| Crystal | Space group | Case | Method | Remark | Result | observed |
|---|---|---|---|---|---|---|
| MgRuIrSn | F-43m | - | rSCAN | - | formation energy -0.36 eV per atom | - |
| C2 P2 Ti3 V1 | P-3m1 | +3.6% uniaxial strain parallel to [0001] | DFT-r2SCAN | - | mean transverse strain -1.108 % | - |
| ordered In₀.₈Ga₀.₂N | I4/m | +0.8% uniaxial strain parallel to [100] | DFT-HSE06 | - | computed smallest direct gap 2.116 eV; energy relative to the unstrained cell 0.506 meV/atom; uniaxial stress, positive in tension 1.863 GPa | In0.8Ga0.2N (alloy, P63mc): band gap = 0.98 eV (film, 10 K, photoluminescence) |
| Co2 Cr1 Sn1 | Fm-3m | - | DFT-r2SCAN | without LO-TO splitting | highest zone-center phonon 245 cm⁻¹ | - |
| C₄H₁₂F₄O₂Te₂Pb₂ | P-1 | external pressure of 4.5 GPa | DD-RSH-CAM | - | computed smallest direct gap 5.426 eV | - |
| Nb1 Ta2 W5 | Cmmm | - | optPBE-vdW | - | formation energy -0.09 eV per atom | - |
| Ir3CuAl4 | I4/mmm | I4/mmm order with 42% unlike pairs | DFT-r2SCAN | - | density of states within about 0.4 eV of the Fermi level 0.249 states/eV per atom | - |
| Mo1 Pt3 | R-3m | - | MACE-MPA-0 (machine-learned potential) | - | bulk modulus 258 GPa | - |
| Ba2 O6 Ru1 Ti1 | P4/mmm | - | DFT-PBEsol | - | elastic constant C33 329.1 GPa; elastic constant C44 109.0 GPa; Poisson's ratio (Hill average) 0.267; longitudinal speed of sound in a polycrystal 6.826 km/s; transverse speed of sound in a polycrystal 3.848 km/s; elastic Debye temperature 549.8 K | - |
| C4 Hf5 O1 | Immm | - | MACE-MPA-0 (machine-learned potential) | - | shear modulus (Hill average) 174.0 GPa; Young's modulus (Hill average) 426.9 GPa; Poisson's ratio (Hill average) 0.227; longitudinal speed of sound in a polycrystal 6.198 km/s; transverse speed of sound in a polycrystal 3.685 km/s; elastic Debye temperature 524.9 K | - |
| B2 Hf3 | P4/mbm | - | DFT-r2SCAN | - | bulk modulus 167 GPa | - |
| LuMn6Se8 | Fm-3m | -1% uniaxial strain along [111] | DFT-PBEsol | not the ground state | magnetic moment 1.69 μB per atom | - |
| Ba2Au6Tl5In | Pm | - | HISS | - | density of states within about 0.4 eV of the Fermi level 0.331 states/eV per atom | - |
| MnFe5Tl4 | P4/mmm | - | DFT-PBEsol | - | magnetic moment 1.31 μB per atom | - |
| Hf1 S1 Te1 | P2₁/m | - | rMS-RPBEl | - | density of states within about 0.2 eV of the Fermi level 0.085 states/eV per atom | - |
| In2 O6 Pb1 Sn1 | R-3 | external pressure of 6 GPa | DFT-HSE06 | - | computed smallest direct gap 3.026 eV | - |
| O6 Sc3 Y1 | R-3 | - | DFT-PBEsol | doubtful: two programs disagree under PBEsol | extinction coefficient at 193 nm 1.054 | - |
| O8 U3 | Cmmm | - | MS1 | - | magnetic moment 0.18 μB per atom | - |
| Cl2 O2 Te1 | Fdd2 | - | HSE06+D3(BJ) | - | volume 24.1 Å³ per atom | - |
| Co5 Cu1 Pt1 | I4mm | - | DFT-r2SCAN | - | volume 11.8 Å³ per atom | - |
| VMoS2Se2 | R3m | -0.8% biaxial strain in the (0001) plane | r2SCAN+D3(BJ) | - | magnetic moment 0.15 μB per atom | - |
| MgZnGeSiAs4 | I-4 | +2.4% uniaxial strain along [110] | DFT-HSE06 | - | lattice constant c 10.94 Å; density 4.363 g/cm³; mean distance to the nearest neighbour 2.421 Å; shortest distance from Si to its first shell of neighbours 2.366 Å; longest distance from Si to its first shell of neighbours 2.379 Å; mean transverse strain -0.676 % | - |
| Cd1 Pb1 Rb2 Te4 | I-42m | - | DFT-HSE06 | - | formation energy -0.68 eV per atom | - |
| Ca3 Cu1 Rh1 | P2₁/m | +1.6% (100) biaxial strain, out-of-plane dimension fixed | MACE-MPA-0 (machine-learned potential) | - | energy relative to the unstrained cell 3.422 meV/atom; mean in-plane stress, positive in tension 1.309 GPa | - |
| K2 Li1 Na1 O4 Pb1 | Cm | - | HLE16 | doubtful | hole mass (harmonic mean over directions) 5.403 m_e | - |
| PbCd2S3 | P3m1 | - | DFT-PBEsol | doubtful | electron effective mass 0.76 electron masses | - |
| Au1 F1 Sr1 Te1 | P4/nmm | - | DFT-PBEsol | - | lowest optical phonon at the zone centre (negative if imaginary) 42.36 cm⁻¹ | - |
| Ba1 In2 O4 | P2₁/m | - | HSE06+BSE | - | refractive index at 589 nm with excitons 2.094 | - |
| alpha-PbO2 | Pbcn | - | DFT-r2SCAN | - | volume 13.8 Å³ per atom | volume = 13.49 Å³/atom (diffraction) |
| Co2 Nb3 Pt1 Si3 | P3m1 | - | DFT (LDA) | - | density of states within about 0.2 eV of the Fermi level 0.746 states/eV per atom; largest spin moment on one atom 0.000 μB; spin polarisation near the Fermi level 5.25 % | - |
| KTlGe2H6 | Pm | - | PET-OMat-S (machine-learned potential) | - | formation energy 0.01 eV per atom | - |
| Ag3 Ba1 Ca2 O6 | C2/m | - | DFT-r2SCAN | - | density of states within about 0.4 eV of the Fermi level 0.154 states/eV per atom | - |